Calculated properties

Calculations on rhombohedral lutetium zinc gallium oxide (LuZnGaO$_4$) in R3m, #160 with DFT (r2SCAN) yield a volume of 11.9 Å³/atom.
With DFT (PBEsol), we obtain for antiperovskite Sc$_3$AlC in Pm$\bar{3}$m, #221 a volume of 17.8 Å³/atom.
Calculations on trigonal sodium tin oxide (Na$_2$Sn$_4$O$_9$) in P$\bar{3}$c1, #165 with hybrid DFT (HSE06) yield a volume of 12.3 Å³/atom.
Calculations on rhombohedral yttrium carbide (Y$_3$C) in R$\bar{3}$m, #166 with r2SCAN+D4 yield a volume of 25.8 Å³/atom.
With DFT (r2SCAN), we obtain for monoclinic yttrium hafnium fluoride (YHfF$_7$) in P2$_1$, #4 a volume of 15.3 Å³/atom.
With r2SCAN+rVV10, we obtain for sigma-phase Nb$_2$Al a volume of 17.0 Å³/atom.
Calculations on Sr17Cu18AuP18 in C2 with DFT (r2SCAN) yield a volume of 20.6 Å³/atom.
With PBE0, we obtain for K8Li8Pb7TaF48 in C2 a volume of 16.9 Å³/atom.
When Sr2NiWO6 (I4/m) is measured, the volume is 12.22 Å³/atom (diffraction). With r2SCAN+U+rVV10, we obtain for Sr2NiWO6 in I4/m a volume of 12.2 Å³/atom.
With r2SCAN+rVV10, we obtain for tetragonal magnesium mercury cadmium sulfide (Mg$_2$HgCdS$_4$) in I$\bar{4}$2m, #121 a volume of 23.8 Å³/atom.
In the lab, NaAsS2 (P21/c) shows a volume of 23.13 Å³/atom (diffraction). With DFT (r2SCAN), we obtain for NaAsS2 in R-3 a volume of 24.6 Å³/atom.
With r2SCAN+rVV10, we obtain for monoclinic potassium aluminum antimonide (K$_7$Al$_2$Sb$_5$) in P2$_1$/m, #11 a volume of 33.4 Å³/atom.
Experimentally, Au4Al (P213) has a volume of 16.59 Å³/atom (diffraction). Calculations on cubic Au-Al compound Au$_4$Al in P2$_1$3, #198 (spin-unpolarized) with DFT (r2SCAN) yield a volume of 17.0 Å³/atom.
With HSE06+D3, we obtain for orthorhombic CdGaSbTe in Pmn2$_1$, #31 a volume of 30.3 Å³/atom.
With DFT (r2SCAN), we obtain for rhombohedral Y$_7$In$_8$GeTe$_{16}$ in R$\bar{3}$m, #166 a volume of 33.3 Å³/atom.
Calculations on monoclinic dysprosium thulium sulfide (Dy$_2$Tm$_3$S$_6$) in C2/m, #12 with DFT (r2SCAN) yield a volume of 22.0 Å³/atom.
With DFT (r2SCAN), we obtain for monoclinic mercury cadmium oxide (HgCd$_5$O$_6$) in C2/m, #12 a volume of 13.3 Å³/atom.
With DFT (r2SCAN), we obtain for rhombohedral Rh-Au-Sn compound Rh$_2$AuSn$_4$ in R$\bar{3}$m, #166 a volume of 21.0 Å³/atom.
As measured, LuVO4 (I41/amd) has a volume of 12.80 Å³/atom (298 K, diffraction). Calculations on scheelite-type LuVO$_4$ with DFT (r2SCAN) yield a volume of 11.3 Å³/atom.
Calculations on rhombohedral palladium telluride (Pd$_3$Te$_8$) in R$\bar{3}$, #148 with DFT (r2SCAN) yield a volume of 25.6 Å³/atom.
Calculations on LaPtSi in P213 with DFT (r2SCAN) yield a volume of 22.4 Å³/atom.
With DFT (r2SCAN), we obtain for NbFeSb half-Heusler a volume of 17.3 Å³/atom.
In the lab, Ca3Ga2Si3O12 (Ia-3d) shows a volume of 10.85 Å³/atom (diffraction). Calculations on cubic Ca$_3$Ga$_2$Si$_3$O$_{12}$ in Ia$\bar{3}$d, #230 with DFT (r2SCAN) yield a volume of 10.8 Å³/atom.
Experiment gives CsTmCdTe3 (Cmcm) a volume of 36.54 Å³/atom (293 K, diffraction). With r2SCAN+rVV10, we obtain for CsTmCdTe3 in Cmcm a volume of 36.3 Å³/atom.